Q: What does r²SCAN give for ZrPt₆Si₆ (space group P6/mmm)?
A: The D_calc is 11.74 g/cm3, the nearest-neighbor distance averaged over all atoms is 2.496 Å, the lattice constant a is 5.493 Å, the length of lattice vector c is 7.739 Å and the mean bond length between the Pt site and its 10 nearest neighbours is 2.667 Å.

Q: What does SevenNet-l3i5 (machine-learned potential) give for In₂GaAlO₆ (space group R3) (remark: without LO-TO splitting)?
A: The top zone-centre optical mode is 635 cm-1.

Q: What does GGA-PBE give for RuCo₅Ni (space group Cm) (-2.4% uniaxial strain along [010])?
A: The V/N is 11.3 Å³ per atom.

Task: estimate the GFN1-xTB (tight binding) result for α-Sn (space group Fd3̄m) (remark: without LO-TO splitting).
Answer: top zone-centre optical mode 214 cm-1
In experiments on Sn (diamond cubic (alpha-Sn), Fd-3m), the highest zone-centre phonon is 198 cm⁻¹ (film, 300 K, Raman spectroscopy).

Q: What does optB88-vdW give for SiSn (space group R-3m)?
A: The V/N is 28.2 Å³ per atom.

Task: estimate the r2SCAN+rVV10 result for CoNi₄Si₁₀ (space group R3̄m) (+1.5% uniaxial strain along [0001]).
Answer: calculated bandgap energy 0.00 eV

Q: What does PET-OMat-S (machine-learned potential) give for Cs2RbAsBr6 (space group Fm-3m) (+1.5% biaxial strain in the (001) plane, other dimensions held)?
A: The strain energy per atom is 1.872 meV per atom and the average in-plane stress (tensile positive) is 0.449 GPa.

Task: estimate the SevenNet-l3i5+D3(BJ) (machine-learned potential) result for WSSe (space group R3m) (+0.75% biaxial strain in the (0001) plane) (remark: without LO-TO splitting).
Answer: top zone-centre optical mode 400 cm-1
When WSSe (Janus 2H-type monolayer, P3m1) is measured, the highest zone-centre phonon is 423 cm⁻¹ (monolayer, 10 K, Raman).

Task: estimate the LAK result for HfNbO₄ (space group Cmmm).
Answer: electronic DOS in a window of about ±0.2 eV centered on the Fermi energy 0.408 states/eV per atom

Task: estimate the vdW-DF-cx result for InBN₂ (space group P6̄m2) (on the lattice of GaBN2).
Answer: electronic DOS in a window of about ±0.2 eV centered on the Fermi energy 0.271 states/eV per atom and average v_F 2.996 10⁵ m/s

Task: estimate the r²SCAN result for HfMoN₂ (space group P3̄m1) (at 7.5 GPa).
Answer: V/N 10.6 Å³ per atom

Task: estimate the PET-OMat-S (machine-learned potential) result for Fe₅Ni (space group C2/m) (+2.4% uniaxial strain along [010]).
Answer: strain energy per atom 1.535 meV per atom and uniaxial normal stress (compression negative) 1.718 GPa

Q: What does r²SCAN give for β′-AgZn (space group Pm3̄m) (+1.5% shear strain between [001] and [110])?
A: The calculated bandgap energy is 0.00 eV.
In experiments on unstrained AgZn (phase not stated), the band gap is 0 eV (metallic, no gap).

Task: estimate the GGA-PBE result for ScHfCo2 (space group P4/mmm) (P4/mmm order with 67% unlike pairs).
Answer: electronic DOS in a window of about ±0.4 eV centered on the Fermi energy 0.537 states/eV per atom, spin polarization around the Fermi energy 25.73 %, maximum site-projected spin moment 0.837 μB and E − E(Fm3̄m ordering) -3.500 meV per atom

Task: estimate the MACE-MPA-0 (machine-learned potential) result for ordered PtS₁.₂₅Se₀.₇₅ (space group Cm).
Answer: E_form -0.36 eV per atom

Task: estimate the LDA result for TiP (space group Fm-3m).
Answer: electronic DOS in a window of about ±0.2 eV centered on the Fermi energy 0.604 states/eV per atom, average v_F 5.382 10⁵ m/s, Hill-averaged shear modulus G_H 92.88 GPa, Hill-averaged Young's modulus 231.7 GPa, C11 374.3 GPa and C12 42.28 GPa

Q: What does GGA-PBE give for HgPtF₆ (space group R3̄m)?
A: The average electron effective mass is 1.29 m_e.

Q: What does MS2 give for β-Ti?
A: The electronic DOS in a window of about ±0.2 eV centered on the Fermi energy is 2.151 states/eV per atom and the average v_F is 3.107 10⁵ m/s.

Task: estimate the r2SCAN+D3(BJ)-ATM result for LuSi₂TaO₈ (space group I4̄m2) (remark: without LO-TO splitting).
Answer: top zone-centre optical mode 1078 cm-1

Q: What does GGA-PBE give for Ru3MnO8 (space group C2/m)?
A: The minimum distance from O to its nearest neighbors is 1.925 Å and the first-shell O bond distance (max.) is 2.003 Å.

Task: estimate the PBE+D4 result for In2NP (space group Pmc21).
Answer: V/N 20.4 Å³ per atom

Q: What does GGA-PBE give for Nb₆Mn₁₆Ge₇ (space group Fm3̄m)?
A: The net magnetic moment μ is 0.31 Bohr magnetons per atom.

Task: estimate the GGA-PBEsol result for Nb₂TaCN₂ (space group I4mm).
Answer: V/N 10.7 Å³ per atom

Q: What does LAK give for ordered Zr₀.₈Hf₀.₂O₂ (space group Immm) (at 6 GPa)?
A: The calculated smallest direct gap is 4.229 eV.